Simulation summary

A15 V3Ga [Pm-3n] was studied in r2SCAN0, where its length of lattice vector a equals 4.922 Å. In experiments on it, a = 4.82 Å (A15).
hercynite (ferrous aluminate) was studied in RPBE, where its length of lattice vector a equals 8.280 Å. Experiment gives it a = 8.156 Å (spinel, after 850 C anneal, inversion 0.163).
hexagonal cuprous hydride (CuH) [No. 186] was studied in DFT (LDA), where its length of lattice vector a equals 2.785 Å and its length of lattice vector c equals 4.431 Å. Measurements on CuH (P63mc) find a = 2.89, c = 4.61 Å (wurtzite, X-ray and neutron diffraction).
orthorhombic perovskite sodium magnesium trifluoride was studied in HSEsol, where its length of lattice vector a equals 5.454 Å, its unit-cell edge length b equals 7.593 Å and its length of lattice vector c equals 5.301 Å. As measured, it has a = 5.487, b = 7.664, c = 5.358 Å (275 K, diffraction, on the paper's own axes).
P-phase sodium metaniobate was studied in DFT (PBEsol), where its length of lattice vector a equals 5.497 Å, its unit-cell edge length b equals 5.564 Å and its length of lattice vector c equals 15.473 Å. As measured, it has a = 3.915 Å (perovskite, on the paper's own axes).
Na6Si3OS8 [P21/c] was studied in AM05, where its length of lattice vector a equals 6.860 Å, its unit-cell edge length b equals 14.462 Å, its length of lattice vector c equals 17.640 Å and its lattice parameter β equals 111.64 °.
Within DFT (PBEsol), tetragonal KAg₂PS₄ [No. 121] is found to have a length of lattice vector a of 6.499 Å and a length of lattice vector c of 8.299 Å. In the lab, KAg2PS4 (I-42m) shows a = 6.647, c = 8.169 Å (diffraction).
spinel CoCr2O4 [Fd-3m] was studied in r2SCAN+D4, where its length of lattice vector a equals 8.292 Å. When CoCr2O4 (Fd-3m) is measured, a = 8.336 Å (powder XRD).
Ti2CS [P63/mmc] was studied in r2SCAN+D4, where its length of lattice vector a equals 3.194 Å and its length of lattice vector c equals 11.194 Å. Experiment gives Ti2CS (P63/mmc) a = 3.21, c = 11.22 Å (MAX phase).
Within LAK, CsCl-type TmAu [No. 221] is found to have a length of lattice vector a of 3.576 Å. As measured, it has a = 3.516 Å (CsCl type, 298 K).
Within PBE+U, FeSO4 [Pnma] is found to have a length of lattice vector a of 8.836 Å, a unit-cell edge length b of 6.939 Å and a length of lattice vector c of 4.901 Å. In experiments on it, a = 8.704, b = 6.801, c = 4.787 Å (293 K, diffraction, on the paper's own axes).
Within HSE06+D3, neodymium orthoferrite (NdFeO₃) is found to have a length of lattice vector a of 5.569 Å, a unit-cell edge length b of 7.706 Å and a length of lattice vector c of 5.407 Å. In experiments on it, a = 5.59, b = 7.76, c = 5.45 Å (orthorhombic perovskite, 300 K, Pnma setting, neutron powder diffraction, on the paper's own axes).
β-disilver telluride [No. 14] was studied in r2SCAN0, where its length of lattice vector a equals 8.048 Å, its unit-cell edge length b equals 4.498 Å, its length of lattice vector c equals 9.037 Å and its lattice parameter β equals 121.74 °. In the lab, Ag2Te (P21/c) shows a = 8.162, b = 4.467, c = 8.973 Å (monoclinic beta phase, P21/c setting, on the paper's own axes).
Within RPBE, Nb2SnC MAX phase [P63/mmc] is found to have a length of lattice vector a of 3.281 Å and a length of lattice vector c of 14.000 Å. When it is measured, a = 3.241, c = 13.802 Å (211 MAX phase).
GdSi [Pnma] was studied in r2SCAN+D4, where its length of lattice vector a equals 7.934 Å, its unit-cell edge length b equals 3.860 Å and its length of lattice vector c equals 5.767 Å. As measured, GdSi (Pnma) has a = 7.973, b = 3.858, c = 5.753 Å (diffraction, on the paper's own axes).
cerussite (lead(II) carbonate) was studied in rev-vdW-DF2, where its length of lattice vector a equals 6.103 Å, its unit-cell edge length b equals 5.210 Å and its length of lattice vector c equals 8.532 Å. In experiments on it, a = 5.19 Å (oP20, on the paper's own axes).